Calculated properties

Formula	Symmetry	System	Method	Remark	Result	lab value
ScIn2GaO6	R3, No. 146	(0001)-plane biaxial strain: +2%	DFT (LDA)	-	effective mass of electrons 0.26 m0	-
NaCrO2	C2/m, No. 12	+3% [001] uniaxial strain, lateral dimensions fixed	DFT-PBE	-	max. atomic spin moment ms 2.998 μB	-
CsGeI3	R3m, No. 160	(11-20)-plane biaxial strain: -1%	HSE06@PBE	-	calculated Eg (direct) 0.980 eV	unstrained CsGeI3 (R3m): band gap 1.6 eV
Sc2InAlN4	R3m	+1.5% biaxial strain in the (0001) plane, other dimensions held	DFT-PBEsol	-	effective mass of electrons 0.44 m0	-
Ca2Br3Cl	Pm, No. 6	under uniaxial strain of +1.2% in the [001] direction	DFT-r2SCAN	-	calculated band gap Eg 5.14 eV	-
SnSi3C2Ge2	Cm, No. 8	under uniaxial strain of +2% in the [001] direction	GFN1-xTB (tight binding)	-	DOS within ~0.2 eV of EF 0.081 states/eV per atom; E_strain 3.013 meV per atom; σ (uniaxial, tension positive) 2.756 GPa	-
NiP2O6	P-1, No. 2	-	DFT-r2SCAN	-	calculated band gap Eg 2.49 eV	-
SnO2	C2	-	DFT-PBEsol	-	volume per atom 26.9 Å^3/atom	SnO2 (P42/mnm): volume 11.92 Å³/atom (diffraction)
CoPt3Cu2	P3m1, No. 156	(11-20)-plane biaxial strain: -1.5%	PET-OMat-S (machine-learned potential)	-	volume per atom 13.6 Å^3/atom	-
Si7C6Ge	R3m, No. 160	external pressure of 8 GPa	r2SCAN+rVV10	doubtful: the k-mesh, or the interpolation on it, may be too coarse	DOS within ~0.4 eV of EF 0.132 states/eV per atom	-
TiNbN2	P4/mmm, No. 123	-	DFT-PBE	-	DOS within ~0.2 eV of EF 0.467 states/eV per atom	-
Ge4SnSeTe4	P4mm, No. 99	-	DFT (LDA)	doubtful	DOS within ~0.2 eV of EF 0.450 states/eV per atom	-
HfZr2SiO8	I-4, No. 82	-	DFT-PBE	-	unit-cell edge length a 4.983 angstrom; c-axis length 10.52 angstrom; volumetric mass density 6.574 g/cm^3; ⟨dNN⟩ 1.894 angstrom; shortest Si–neighbor distance in the first coordination shell 1.678 angstrom; distance from silicon to the furthest atom in its first coordination sphere 1.678 angstrom	-
spinel Co3S4	-	[110]–[001] shear strain: +3.6%	DFT-PBE	-	DOS within ~0.4 eV of EF 0.665 states/eV per atom; E_strain 2.921 meV per atom; shearing stress 1.843 GPa	-
PbTiO3	P4mm, No. 99	-	PBE0	doubtful: it includes the strain energy of another functional's geometry	energy relative to the Pm-3m phase -43.32 meV per atom	-
Hf2Zr4CB5	P3m1, No. 156	-	DFT-PBEsol	-	unit-cell edge length a 3.380 angstrom; c-axis length 16.82 angstrom; volumetric mass density 7.866 g/cm^3; ⟨dNN⟩ 2.385 angstrom; shortest Hf–neighbor distance in the first coordination shell 2.329 angstrom; distance from hafnium to the furthest atom in its first coordination sphere 2.442 angstrom	-
ZrS	P63/mmc	-	DFT (LDA)	-	softest optical mode frequency at q = 0 (negative if unstable) 185.3 1/cm	-
Ni4GeSi3	R3, No. 146	(0001)-plane biaxial strain: +0.5%	DFT-PBE	-	unit-cell edge length a 6.471 angstrom; c-axis length 7.974 angstrom; volumetric mass density 6.748 g/cm^3; ⟨dNN⟩ 2.391 angstrom; shortest Ge–neighbor distance in the first coordination shell 2.444 angstrom; distance from germanium to the furthest atom in its first coordination sphere 2.508 angstrom	-
InGa2N3	P6_3mc, No. 186	-	PET-OMat-S (machine-learned potential)	-	volume per atom 13.2 Å^3/atom	-
AuBO2	P3m1, No. 156	-	SevenNet-0 (machine-learned potential)	-	formation energy per atom -0.99 eV atom⁻¹	-
RuO2	P4_2/mnm, No. 136	-	LAK	doubtful: it includes the strain energy of another functional's geometry	formation energy per atom -1.35 eV atom⁻¹	formation enthalpy -305 kJ/mol
SrMgSe2	R-3m	-2.25% biaxial strain in the (0001) plane, other dimensions held	DFT-PBEsol	-	calculated band gap Eg 2.05 eV	-
Ge2SSe	R-3m	-	DFT (LDA)	-	volume per atom 19.7 Å^3/atom	-
RhGe	Pnma	+2.4% uniaxial strain along [100], other dimensions held	DFT-PBEsol	-	DOS within ~0.2 eV of EF 0.463 states/eV per atom; E_strain 8.171 meV per atom; σ (uniaxial, tension positive) 7.303 GPa	-
PbSiS4	P-4m2, No. 115	-	r2SCAN+rVV10	-	softest optical mode frequency at q = 0 (negative if unstable) 30.02 1/cm	-
W3MoSe5Te3	P3m1, No. 156	(0001) biaxial strain, ε∥ = -1.5%, ε⊥ = 0	rev-vdW-DF2	-	⟨dNN⟩ 2.604 angstrom; shortest Te–neighbor distance in the first coordination shell 2.715 angstrom; distance from tellurium to the furthest atom in its first coordination sphere 2.724 angstrom	-
Al2PAs	R3m, No. 160	-	DFT-PBEsol	-	softest optical mode frequency at q = 0 (negative if unstable) 61.28 1/cm	-
SnGeSe4	-	two-dimensional crystal, in-plane strain: +1.2%, biaxial	HSEsol	-	calculated band gap Eg 0.91 eV	-
Nb3MoCo12	P4/mmm	-1% biaxial strain in the (001) plane	DFT-PBE	-	DOS within ~0.4 eV of EF 1.006 states/eV per atom; E_strain 3.264 meV per atom; avg. in-plane stress (+ = tension) -4.151 GPa	-
MoGeSi	I4mm	+3% biaxial strain in the (001) plane	DFT-r2SCAN	doubtful	DOS within ~0.2 eV of EF 0.089 states/eV per atom	-
Ta	Im-3m, No. 229	-	DFT-PBE	-	DOS within ~0.2 eV of EF 1.347 states/eV per atom; mean Fermi velocity ⟨vF⟩ 5.884 10⁵ m/s	-
ZrTi3O8	Immm, No. 71	-	DFT-r2SCAN	-	unit-cell edge length a 6.084 angstrom; length of lattice vector b 6.568 angstrom; c-axis length 6.636 angstrom; volumetric mass density 4.544 g/cm^3; ⟨dNN⟩ 1.966 angstrom	-